DFT results

potassium sodium niobium oxide (KNaNb2O6) (#51) (2:2 superlattice) was studied in HSE06, where its calculated band gap equals 2.92 eV.
zirconium niobium carbide (ZrNbC) (#156) (1:1 superlattice) was studied in HSE06, where its calculated band gap equals 0.00 eV.
Within r2SCAN, GaAlCo2Rh2Mn2 (#115) (1:1 superlattice) is found to have a bulk modulus of 168 GPa.
Within MACE-MPA-0 (machine-learned potential), B11 AgTi (#129) is found to have a volume of 17.6 Å³/atom. Measurements on AgTi (P4/mmm) find a volume of 17.17 Å³/atom (diffraction).
tantalum telluride (Ta3Te) (#223) was studied in PBEsol, where its volume equals 18.0 Å³/atom.
Within PET-OMat-S (machine-learned potential), NbRu2Ti (P4/mmm) is found to have an elastic constant C44 of 74.47 GPa, a highest zone-centre vibration of the computed cell of 246.9 cm⁻¹, a Poisson's ratio (Hill average) of 0.358, a longitudinal speed of sound in a polycrystal of 5.739 km/s, a transverse speed of sound in a polycrystal of 2.696 km/s and an elastic Debye temperature of 363.2 K.
Within HSE06, Ti2Ni2SiGe (P21/m) (2 + 2 superlattice) is found to have a formation energy of -0.81 eV/atom.
Within MN15, GaAl2InAs2Sb2 (#1) is found to have a calculated band gap of 2.51 eV.
the Rh-Ir compound Rh3Ir (#139) was studied in PBEsol+DMFT, where its largest lasting moment of a d shell in the paramagnet equals 0.128 μB, its largest instantaneous moment of a d shell equals 1.311 μB and its mass enhancement of the quasiparticles equals 1.162.
bismuth indium oxide (BiInO3) (#194) was studied in PBEsol, where its formation energy equals -1.36 eV/atom.
SnBiSe3 (P21/m) was studied in MS-B86bl (remark: doubtful: it includes the strain energy of another functional's geometry), where its formation energy equals -0.26 eV/atom.
Within PBEsol, the Ta-Pd-Ni compound TaPd2Ni (#139) is found to have a density of states within about 0.4 eV of the Fermi level of 0.454 states/eV per atom.